Computed values

Task: estimate the vdW-DF2 result for CoFeMn14 in P4/mmm, tetragonal.
Answer: net spin moment 0.03 μ_B/atom

Task: estimate the HSE06 result for Au6BiNi in P4/mmm, tetragonal.
Answer: lowest zone-center optical phonon frequency (negative if imaginary) 24.10 cm⁻¹

Q: What does LDA give for Pb4SeTe4Zn in R3m, rhombohedral (remark: doubtful: the gap is so narrow that the bands may be inverted)?
A: The harmonic average of the effective mass of holes over crystal directions is 0.236 mₑ.

Q: What does PBEsol give for Eu2SeSnTe2 in Imm2, orthorhombic?
A: The maximum site-projected spin moment is 6.618 Bohr magnetons and the total energy with respect to the Immm-ordered phase is 3.436 meV per atom.

Q: What does HSE06 give for wurtzite SeZn in P63mc, hexagonal (uniaxial strain ∥ [11-20]: +3%, transverse dimensions constant)?
A: The average nearest-neighbour interatomic distance is 2.485 Å, the minimum first-shell distance around Se is 2.485 Å and the maximum first-shell Se–neighbour separation r_max is 2.502 Å.

Task: estimate the r²SCAN+D3(BJ)-ATM result for C6H5ClN2 in P-1, triclinic (6 GPa).
Answer: V/N 8.9 Å³ per atom
When C6H5ClN2 (P-1) at ambient pressure is measured, the volume is 12.61 Å³/atom (123 K, diffraction).

Q: What does HSE06 give for BaCu2S4Ti in I222, orthorhombic (1.5 GPa)?
A: The V/N is 22.1 Å³ per atom.

Task: estimate the r²SCAN+D3(BJ) result for C6H8Al2O4 in P-1.
Answer: computed minimum direct energy gap 3.735 eV

Task: estimate the EAM (force field) result for Co2Pt5Zr in I4/mmm, tetragonal.
Answer: Hill shear modulus 42.42 GPa, Hill-averaged Young's modulus 118.9 GPa, C11 256.9 GPa, C12 181.8 GPa, C13 181.4 GPa and C33 219.1 GPa

Task: estimate the PET-OMat-S (machine-learned potential) result for Cd5S5SeSn in Pm, monoclinic.
Answer: Hill shear modulus 28.98 GPa, Hill-averaged Young's modulus 74.92 GPa, Poisson's ratio (Hill) 0.293, polycrystalline P-wave velocity 4.131 km s⁻¹, transverse sound velocity v_t of the polycrystalline aggregate 2.236 km s⁻¹ and Debye temperature (elastic) 265.3 K

Task: estimate the PET-OMat-S (machine-learned potential) result for BaCu2Si2Y in P-3m1, trigonal.
Answer: bulk modulus 61 GPa

Q: What does MACE-MPA-0 (machine-learned potential) give for FeIn5Y in P4/mmm, tetragonal?
A: The formation energy is -0.19 eV atom⁻¹.

Task: estimate the PBEsol result for Ge2SSe3Sn2 in I4/mmm, tetragonal.
Answer: lowest zone-center optical phonon frequency (negative if imaginary) -122.3 cm⁻¹

Task: estimate the HSE06 result for CoFe6W in Fmmm, orthorhombic.
Answer: net spin moment 2.10 μ_B/atom

Task: estimate the mBJ result for Al2Be8CoIr in P-4m2, tetragonal (remark: doubtful).
Answer: conduction-band effective mass 0.39 mₑ

Task: estimate the r²SCAN+SOC result for Mo4Ta3 in I4/mmm, tetragonal.
Answer: average DOS within approximately ±0.2 eV of the Fermi level 0.532 states/eV per atom

Q: What does r2SCAN give for CoFe3Ni4 in C2/m, monoclinic?
A: The net spin moment is 1.61 μ_B/atom.

Q: What does PBEsol give for Co3Fe2 in P3m1, trigonal (uniaxial strain ∥ [0001]: -2%) (remark: doubtful)?
A: The net spin moment is 1.89 μ_B/atom.

Q: What does TASK give for delta-AuSn (uniaxial strain ∥ [0001]: +0.75%)?
A: The average DOS within approximately ±0.2 eV of the Fermi level is 0.294 states/eV per atom and the average band velocity magnitude at E_F is 13.05 10⁵ m/s.

Task: estimate the revPBE0 result for Ca2GeS4 in P21/m, monoclinic (uniaxial strain ∥ [001]: -2.4%).
Answer: computed bandgap energy 4.10 eV

Task: estimate the rVV10 result for C7H3ClN2O2 in P-1, triclinic (3 GPa) (remark: doubtful).
Answer: harmonic average of the effective mass of holes over crystal directions 2.958 mₑ

Q: What does r2SCAN give for Cd4S3Se3Zn2 in C2/m, monoclinic?
A: The average DOS within approximately ±0.4 eV of the Fermi level is 0.105 states/eV per atom.

Q: What does LDA give for AlRh2V in Fm-3m, cubic?
A: The formation energy is -0.62 eV atom⁻¹.

Q: What does vdW-DF-C09 give for Ba2GeO6Ti in P4/mmm, tetragonal?
A: The V/N is 12.4 Å³ per atom.

Q: What does HSE06 give for AgAlGeS4 in I-4, tetragonal (uniaxial strain ∥ [001]: -2%)?
A: The computed bandgap energy is 3.27 eV.

Task: estimate the r2SCAN result for Pb5SSe3Te in R3m, rhombohedral.
Answer: formation energy -0.64 eV atom⁻¹

Q: What does HSE06+BSE give for In2Si2O7 in C2/m?
A: The refractive index at λ = 589 nm from the Bethe–Salpeter equation is 1.860.

Q: What does r2SCAN give for As8CdLa4Zn in I-42m, tetragonal (uniaxial strain ∥ [100]: +1.5%, transverse dimensions constant)?
A: The average DOS within approximately ±0.4 eV of the Fermi level is 0.245 states/eV per atom, the strain-induced change in total energy is 2.406 meV per atom and the tension-positive uniaxial stress is 2.101 GPa.

Q: What does HSE06 give for AlAs3Ga3P in Pmm2, orthorhombic (uniaxial strain ∥ [100]: +1.5%)?
A: The computed bandgap energy is 1.85 eV.

Q: What does PBEsol give for BiK4Na2P in P-6m2, hexagonal (lattice parameters set to K4Na2AsBi values)?
A: The bulk modulus is 14 GPa.

Task: estimate the PBEsol result for OSmSn in P4/nmm, tetragonal (lattice parameters set to LuSnO values).
Answer: bulk modulus 97 GPa

Task: estimate the r2SCAN result for CoHfSi2Ta in I-4m2, tetragonal.
Answer: net spin moment 0.42 μ_B/atom